At the r²SCAN level, ThReSi (space group I4_1md) shows a calculated band gap of 0.00 eV. According to r²SCAN, Sc2Ni2Hg (space group Cmmm) has a formation energy per atom of -0.48 eV atom⁻¹. At the r2SCAN+rVV10 level, Eu8Cl15F (space group Pm) shows a volume per atom of 24.5 A^3/atom. At the r²SCAN level, Co2BeGe2 (space group P-4c2) shows an incompressibility of 157 GPa. At the r²SCAN level, Mn2Co2RhSb (space group P4/nmm) shows a ρ of 9.26 g cm⁻³, a crystal binding energy relative to isolated atoms of 4.28 eV atom⁻¹ and a D(E_F) of 0.26 per eV per atom. At the r2SCAN+rVV10 level, BiInSe2 (space group P-3m1) shows a volume per atom of 28.9 A^3/atom. In experiments on TaON (P21/c), the volume is 10.66 Å³/atom (diffraction). At the GGA-PBE level, TaON (space group Pca21) (no spin) shows a volume per atom of 10.6 A^3/atom. According to r²SCAN, PtBe (space group P63/mmc) has a ρ of 14.22 g cm⁻³, an energy relative to the most stable decomposition products of 187 meV/atom, a crystal binding energy relative to isolated atoms of 5.32 eV atom⁻¹ and a D(E_F) of 0.13 per eV per atom.